Computed values

rev-vdW-DF2 gives L12-ordered CoPt3 a lattice parameter a of 3.866 angstrom. Experiment gives CoPt3 (Pm-3m) a = 3.831 Å (ordered Cu3Au type). RPBE predicts that zircon-type neodymium vanadate has a lattice parameter a of 7.512 angstrom and a lattice parameter c of 6.506 angstrom. As measured, it has a = 7.329, c = 6.436 Å (zircon). PBE+D3 gives cotunnite (lead chloride) in No. 62 a lattice parameter a of 7.601 angstrom, a b of 4.541 angstrom and a lattice parameter c of 9.115 angstrom. In the lab, it shows a = 7.605 Å (compiled crystal data, on the paper's own axes). PBE+D3 gives cubic LuN (lutetium nitride) in No. 225 a lattice parameter a of 4.723 angstrom. Measurements on LuN (Fm-3m) find a = 4.766 Å (rock-salt). r²SCAN+rVV10 predicts that orthorhombic LiClO4 (lithium perchlorate) in No. 62 has a lattice parameter a of 8.614 angstrom, a b of 6.657 angstrom and a lattice parameter c of 4.774 angstrom. In experiments on LiClO4 (Pnma), a = 8.657, b = 6.913, c = 4.832 Å (diffraction, on the paper's own axes). DFT (PBE) predicts that α-titanium has a lattice parameter a of 2.939 angstrom and a lattice parameter c of 4.650 angstrom. As measured, Ti (P63/mmc) has a = 2.951, c = 4.684 Å (α). DFT-LDA gives perovskite praseodymium scandate a lattice parameter a of 5.734 angstrom, a b of 7.925 angstrom and a lattice parameter c of 5.538 angstrom. Measurements on it find a = 5.78, b = 8.024, c = 5.607 Å (orthorhombic perovskite, Pnma setting, powder X-ray diffraction, on the paper's own axes). revPBE predicts that tetragonal ZrSiO4 (zirconium silicate) in No. 141 has a lattice parameter a of 6.718 angstrom and a lattice parameter c of 6.045 angstrom. When ZrSiO4 (I41/amd) is measured, a = 6.604, c = 5.98 Å (zircon, natural). r²SCAN+rVV10 predicts that orthorhombic Au1 Cd1 Cs1 S2 in No. 67 has a lattice parameter a of 6.532 angstrom, a b of 13.949 angstrom and a lattice parameter c of 6.056 angstrom. When it is measured, a = 6.583, b = 14.055, c = 6.037 Å (diffraction, on the paper's own axes). DFT (PBE) predicts that monoclinic ZnAs2 (zinc diarsenide) in No. 14 has a lattice parameter a of 9.378 angstrom, a b of 7.803 angstrom, a lattice parameter c of 8.148 angstrom and a crystallographic angle β of 102.57 degrees. Measurements on ZnAs2 (P21/c) find a = 9.287, b = 7.691, c = 8.01 Å (X-ray diffraction, on the paper's own axes). BLYP predicts that monoclinic Ge1 In2 Li2 S6 in No. 9 has a lattice parameter a of 12.685 angstrom, a b of 7.398 angstrom, a lattice parameter c of 12.641 angstrom and a crystallographic angle β of 109.92 degrees. In the lab, it shows a = 12.165, b = 7.084, c = 12.131 Å (single crystal, 296 K, single-crystal diffraction, on the paper's own axes). optB86b-vdW predicts that hexagonal TbB2 (terbium diboride) in No. 191 has a lattice parameter a of 3.293 angstrom and a lattice parameter c of 3.892 angstrom. Experiment gives TbB2 (P6/mmm) a = 3.29, c = 3.878 Å (AlB2 type).